| Compound | Symmetry | System | Functional | Average volume per atom [Å^3/atom] | measured |
|---|---|---|---|---|---|
| Ga1 P1 Ti2 | No. 166 | - | PET-MAD-S 1.6 (machine-learned potential) | 16 | - |
| Au1 H2 I4 Rb1 | No. 23 | - | HISS | 35 | - |
| Mg1 Se1 Te1 Zn1 | No. 24 | under 8 GPa pressure | DFT-HSE06 | 25 | - |
| Cs1 F6 Hg1 Na1 | No. 156 | - | DFT-HSE06 | 20 | - |
| YAP (YAlO₃) | - | under biaxial strain of -1.6% in the (001) plane | mBEEF | 10 | unstrained YAlO3 (P63/mmc): volume 12.34 Å³/atom (diffraction) |
| ZrHf3N4 | I4/mmm | - | PET-MAD-S 1.6 (machine-learned potential) | 12 | - |
| MoTa2W3 | Amm2 | - | EAM (force field) | 16 | - |
| Ba2 O6 Pb1 Sn1 | No. 12 | uniaxially strained by -2% along [100] | DFT-r2SCAN | 15 | - |
| MgIr3 | Imm2 | - | DFT-r2SCAN | 14 | - |
| Be1 Mn1 O4 Zn2 | No. 121 | - | PET-OMat-S (machine-learned potential) | 11 | - |
| Au1 Ga1 O2 | No. 166 | under 5 GPa pressure | DFT-r2SCAN | 12 | - |
| TaNi4Cu | F-43m | - | r²SCAN+SOC | 12 | - |
| B1 N3 Sr3 | No. 123 | - | DFT-PBEsol | 17 | - |
| HfZr2Co3Zn3In3 | Imm2 | +1% biaxial strain in the (001) plane | DFT-PBEsol | 16 | - |
| Ni1 Si2 | No. 58 | - | DFT-r2SCAN | 13 | Ni1 Si2 (Fm-3m): volume 13.17 Å³/atom (diffraction) |
| Nb1 Pt1 Si1 | No. 62 | - | DFT-PBEsol | 15 | volume 15.00 Å³/atom (diffraction) |